Computed values

hexagonal Tl₃Br₂I in P-6m2, #187 (ε_[0001] = -0.5%, uniaxial) was studied in PBEsol, where its total energy per atom referenced to zero strain equals 0.072 meV atom⁻¹ and its tension-positive uniaxial stress equals -0.089 GPa.
CdHgZn2S4 in P3m1 was studied in HSE06, where its calculated bandgap equals 1.83 eV.
Within r2SCAN, 4H-Ag in P63/mmc is found to have an average volume per atom of 17.3 Å^3/atom. As measured, it has a volume of 18.04 Å³/atom (diffraction).
α-LiSiNO (-3.6% strain along the [010] axis, no transverse cell relaxation) was studied in PBE+D3, where its CBM effective mass equals 0.50 m₀.
trigonal W₃TaS₄Se₄ in P3m1, #156 was studied in GFN1-xTB (tight binding), where its average volume per atom equals 17.7 Å^3/atom.
Within MACE-MPA-0 (machine-learned potential), tetragonal Ca₂ZrSnO₆ in P4/mmm, #123 is found to have an average volume per atom of 13.9 Å^3/atom.
Within r2SCAN, monoclinic NaLiY₂Se₄ in Cm, #8 is found to have an average of the 6 shortest interatomic distances from the Se site of 2.898 angstrom.
monoclinic Na₂AgAl₃O₆ in C2/m, #12 (C2/m atomic arrangement with 56% mixed pairs) was studied in AM05 (remark: doubtful: it includes the strain energy of another functional's geometry), where its relative energy vs. the C2/m ordering with 67% heteroatomic pairs equals -3.897 meV atom⁻¹.